Computed values

formula; symmetry; case; method; remark; result; measured
NbTeCl; R3m; gap: HSE06, wavelength: 589, thickness: 500; r²SCAN+rVV10 with independent particles and HSE06's gap; -; "spread in the absorption edge across light polarizations 0.13 eV; optical absorption coefficient α at 589 nm 2.44 per μm; maximum theoretical power conversion efficiency (PCE) of a solar absorber layer 500 nm thick 14.4 %; ε_∞ (IPA) 11.16"; -
anatase hafnium dioxide; I4₁/amd; -; r2SCAN; -; average volume per atom 14.0 Å3/atom; HfO2 (P21/c): volume = 11.53 Å³/atom (diffraction)
monoclinic caesium tetraiodocadmate; P2₁/m; -; r²SCAN+rVV10; -; "density 4.43 g cm⁻³; energy relative to the most stable decomposition products -5 meV per atom; E_coh 2.59 eV/atom"; -
NiGeSi₂P₄; I-42m; -; r2SCAN; -; magnetic moment per atom 0.00 μ_B/atom; -
Nowotny–Juza lithium zinc arsenide; -; -; r²SCAN+rVV10; -; magnetic moment per atom 0.00 μ_B/atom; -
Hf₃Zr₃TcBi₂; P-62m; -; r2SCAN; -; "density 10.94 g cm⁻³; E_coh 5.57 eV/atom; D(E_F) 0.844 per eV per atom"; -
Zr3TcOs2; Immm; -; r2SCAN; -; calculated band gap 0.00 eV; -
Na₂ZnSnSe₄; C2; -; r²SCAN+rVV10; -; magnetic moment per atom 0.00 μ_B/atom; -
Sr₃HfBi₅; P6₃/mcm; -; a learned potential, at 300 K with vibrations, on a structure that the potential relaxed and DFT didn't; -; volume at 300 K from a machine-learned potential including vibrational effects 31.87 Å3/atom; -
NaAgBi₂S₄; P2/m; -; r2SCAN; -; magnetic moment per atom 0.00 μ_B/atom; -
KTlTe₃; Cc; -; HSE06; -; calculated minimum direct band gap 1.74 eV; -
Rb₂AgTaS₄; Fddd; -; HSE06; -; calculated band gap 3.50 eV; -
Na₂GeS₂; P2₁/m; -; r2SCAN; -; enthalpy of formation -0.98 eV/atom; -
SmO(OH); R3m; -; r2SCAN; 4f moments left out; magnetic moment per atom 0.00 μ_B/atom; -
PbThTe; I4/mmm; -; PBEsol; -; magnetic moment per atom 0.00 μ_B/atom; -
TiP₂S₆; Fdd2; -; PBEsol, quasi-harmonic to first order; -; "orientationally averaged linear TEC α at T = 300 K (GGA-PBEsol) 11.6 10⁻⁶/K; linear thermal expansivity α averaged from 300 K to 1000 K using the PBEsol functional 12.5 10⁻⁶/K; thermodynamic Gruneisen parameter γ_th from PBEsol at T = 300 K 0.23; PBEsol thermal pressure coefficient at 300 K 0.30 MPa/K"; -
cesium dititanate (Cs₂Ti₂O₅); R-3m; -; HSE06; -; calculated band gap 4.78 eV; -
Zn4SI6; R3; -; r²SCAN+rVV10; -; magnetic moment per atom 0.00 μ_B/atom; -
Th₃Ni₃Sb₄; I-43d; -; r²SCAN+rVV10; -; average volume per atom 22.0 Å3/atom; -
LuMn₂Al; I4/mmm; -; r2SCAN; -; enthalpy of formation -0.15 eV/atom; -
CsNbN2; I-42d; -; r2SCAN; -; energy relative to the most stable decomposition products -239 meV per atom; -
Na2BrCl5; C2/m; -; r²SCAN+rVV10; -; magnetic moment per atom 0.00 μ_B/atom; -
ZnHfN₂; R-3m; -; r²SCAN+rVV10; -; average volume per atom 13.7 Å3/atom; -
CsAg₂PS₄; I222; -; r²SCAN+rVV10; -; enthalpy of formation -0.58 eV/atom; -
K₄Ge₂SiTe₆; P-1; -; r2SCAN; -; average volume per atom 35.4 Å3/atom; -
YThRh₆H₂; Fm-3m; -; PBEsol; -; "ω_ln 20.7 meV; clean-limit London penetration depth 41 nm; intrinsic coherence length ξ_0 2298 nm; electron–phonon coupling constant times mean square phonon energy 291 meV²"; -
SrAgAl; P213; -; anisotropic Eliashberg theory in r²SCAN; -; anisotropic Eliashberg T_c (r2SCAN) 0.0 K; -
BaAuSb; P6₃/mmc; -; r2SCAN; -; ⟨σ_abs⟩/V over the 400–700 nm band for a small sphere in H₂O 15.1 μm² per μm³; -
LuAu₂; I4/mmm; -; isotropic Eliashberg theory in PBEsol; -; superconducting critical temperature T_c from the isotropic Eliashberg equations 0.0 K; -
SiC; Amm2; -; r²SCAN+rVV10; -; enthalpy of formation 0.16 eV/atom; SiC (phase not stated): formation enthalpy = -0.325 eV/atom (298 K)
Li₄MnRh₆P₆; Im-3m; -; r2SCAN; -; magnetic moment per atom 0.00 μ_B/atom; -
ReTc₅Sn₂As₁₂; Fmm2; -; r²SCAN, of the electrons alone, at long wavelengths; -; "optical anisotropy Δn 0.015; refractive index (RI) 4.936"; -